First-principles data

orthorhombic Li2GeO3 (Cmc21) / r2SCANh / calculated band gap 5.49 eV [experimental value: optical gap = 6.0 eV]
AlVO3 (R-3) / r2SCAN+DMFT on the frontier bands at 600 K, paramagnetic / gap of the paramagnet by DMFT on the frontier bands 2.8 eV / lasting local moment by DMFT on the frontier bands 2 μB
orthorhombic ZnBa2O3 (Cmcm), non-spin-polarized / DFT-r2SCAN / volume 18.1 Å³/atom [experimental value: ZnBa2O3 (C2/c): volume = 17.36 Å³/atom (diffraction)]
tetragonal V3O4 (I4/mmm) / DFT-r2SCAN / swelling on filling with Li 6.9 % / mean voltage on filling with Li 2.08 V / mean binding energy of Li in the voids 2.08 eV / energy above rivals once filled with Li 5 meV per atom / largest strain on filling it with Li 2.3 %
VPd2 (Cmcm), double counting: fixed, bands: pbesol, kelvin: 600 / PBEsol+DMFT at 600 K with a fixed double counting, paramagnetic / paramagnet's gap by DMFT 0.0 eV / mass enhancement by DMFT 1.60 / electronic heat capacity coefficient γ by DMFT, per formula unit 9.1 mJ/(mol K²) / paramagnet's largest lasting local moment along one axis by DMFT 0.80 μB / largest instantaneous local moment along one axis by DMFT 2.17 μB
Ge3MoSe6 (P3m1) / r2SCAN+rVV10 / formation energy -0.30 eV/atom
orthorhombic Zn4BaO5 (Pmn21) / DFT-r2SCAN / density 6.04 g/cm³ / energy above competing phases 31 meV/atom / cohesive energy 4.07 eV/atom
tetragonal Nb2ZrO6 (P42/mnm) / DFT-HSE06 / magnetic moment 0.00 μB/atom
monoclinic TiGe3 (P21/m) / DFT-r2SCAN / density 5.76 g/cm³ / energy above competing phases 92 meV/atom / cohesive energy 4.32 eV/atom / states at Fermi level 0.26 per eV per atom
AlZrMoS5 (Pca21) / r2SCAN+rVV10 / density 3.73 g/cm³ / energy above competing phases 129 meV/atom / cohesive energy 5.12 eV/atom
tetragonal Os4NiVSc2B2 (P4/mbm) / DFT-PBEsol / formation energy -0.53 eV/atom
monoclinic TiZr5N2 (P2/m) / DFT-r2SCAN / formation energy -1.00 eV/atom
rhombohedral TlSbO3 (R-3) / DFT-r2SCAN / magnetic moment 0.00 μB/atom
cubic Ca6Si2N (Fm-3m) / r2SCAN+rVV10 / formation energy -0.67 eV/atom
hexagonal Hg3AsSe4I (P63mc), (0001) surface plane / r2SCAN+rVV10 (remark: may be polar) / surface energy 0.24 J/m2
hexagonal InN, non-spin-polarized / DFT-r2SCAN / volume 15.6 Å³/atom [experimental value: InN (P63mc): volume = 15.39 Å³/atom (diffraction)]
orthorhombic IrLi2TeSe5 (P212121) / DFT-r2SCAN / formation energy -0.59 eV/atom
TlCd5O(OH)6F5 (P1), (112) surface / r2SCAN+rVV10 / surface energy 0.72 J/m2
orthorhombic Co3Ge (Cmcm) / DFT-r2SCAN / shear modulus 73 GPa / Young's modulus 195 GPa
monoclinic Mn20Li7O40 (Cm) / r2SCAN+U (remark: the magnetic order is undecided) / largest atomic moment 3.34 μB / magnetisation 0.18 T / lead of parallel spins over the best other order -4 meV per magnetic atom
CoZn (P4/mmm) / DFT-r2SCAN / formation energy 0.01 eV/atom
Li4Y3InF16 (P-4) / G0W0 with spin-orbit coupling / calculated band gap 10.49 eV
orthorhombic Al2SiN3 (Pnnm) / DFT-r2SCAN / volume 11.2 Å³/atom
orthorhombic Zr3GaN5 (Pbam) / DFT-r2SCAN / volume 13.1 Å³/atom